Simulation summary

Compound  Symmetry  System  measured  Method  Remark  Result
HfGeO4  Pmn21  -  -  GGA-PBE  doubtful: it includes the strain energy of another functional's geometry  ΔH_f -2.5 eV atom⁻¹
In2GaN3  Pm  +2.4% uniaxial deformation along [010]  -  GGA-PBEsol  -  lattice parameter a 5.865 Å; unit cell dimension b 3.480 Å; length of lattice vector c 8.330 Å; ρ 6.669 g/cm3; average distance from each atom to its closest neighbor 2.039 Å; shortest Ga–X distance (X in the first shell) 1.957 Å
Na3Li3CdBr8  C2/m  +1.5% biaxial strain in the (100) plane  -  GGA-PBEsol  -  calculated min. direct gap 3.261 eV
InGaZnO4  R3m  -  -  GGA-PBEsol  doubtful  harmonic average of the effective mass of holes over crystal directions 1.004 mₑ
P  -  two-dimensional structure, uniaxial strain ε_xx = -0.8%, x ∥ shortest lattice vector  -  PET-OMat-S (machine-learned potential)  without LO-TO splitting  highest optical phonon frequency at Γ 466 cm^-1
In6Se5S  -  two-dimensional structure, uniaxial strain ε_xx = -2%, x ∥ shortest lattice vector  -  PBE+D3(BJ)  doubtful  harmonic average of the effective mass of holes over crystal directions 4.359 mₑ
YSi  Fm-3m  -  -  GGA-PBE  -  volume per atom 25 Å³/atom
Heusler Co2MnGa  Fm-3m  -  Co2MnGa (Fm-3m): highest zone-centre phonon = 260 cm⁻¹ (film, room-temperature infrared reflectance and transmittance)  PET-OMat-S (machine-learned potential)  without LO-TO splitting  highest optical phonon frequency at Γ 260 cm^-1